According to r2SCAN, ZrCo4In [F-43m] has a Zr magnetic moment of -0.36 μ_B and a Co magnetic moment of 1.86 μ_B.

At the r2SCAN+rVV10 level, UTe4Cl6 [C2/m] shows a U magnetic moment of 1.73 μ_B.

According to r2SCAN+U, MgMnAsO6 [P-31c] has a Mn magnetic moment of 2.53 μ_B and an O magnetic moment of -0.14 μ_B.

At the r2SCAN level, VNi14In [P4/mmm] shows a V magnetic moment of -0.89 μ_B.

At the r2SCAN level, RuPd2Pt8 [C2/m] shows a Ru magnetic moment of 1.82 μ_B and a Pd magnetic moment of 0.28 μ_B.

According to r2SCAN, CrFe2C [Pnma] has a Cr magnetic moment of -1.93 μ_B and a Fe magnetic moment of 2.10 μ_B.

According to r2SCAN, bcc Fe [Im-3m] has a Fe magnetic moment of 2.81 μ_B. In the lab, Fe (Im-3m) shows an ordered moment of 2.2 μB (for Fe, neutron scattering).

According to r2SCAN+U, CoNpF6 [R-3m] has a Co magnetic moment of 2.64 μ_B and a Np magnetic moment of 2.61 μ_B.

At the r2SCAN+U level, MgCrF6 [R-3] shows a Cr magnetic moment of 1.64 μ_B.

According to r2SCAN+rVV10, TlNpSnSe3 [P21/m] has a Np magnetic moment of 3.71 μ_B.

At the r2SCAN+U level, CsCdUBr6 [P312] shows a U magnetic moment of 2.79 μ_B.

According to r2SCAN, CrFeAs [F-43m] has a Cr magnetic moment of 3.05 μ_B, a Fe magnetic moment of -2.31 μ_B and an As magnetic moment of -0.05 μ_B. Experiment gives CrFeAs (P-62m) an ordered moment of 1.38 μB (single crystal, for Cr, 2.5 K, single-crystal neutron diffraction). Experiment gives CrFeAs (hexagonal Fe2P type, P-62m) an ordered moment of 0.1 μB (powder, for Fe, 4.2 K, Moessbauer spectroscopy).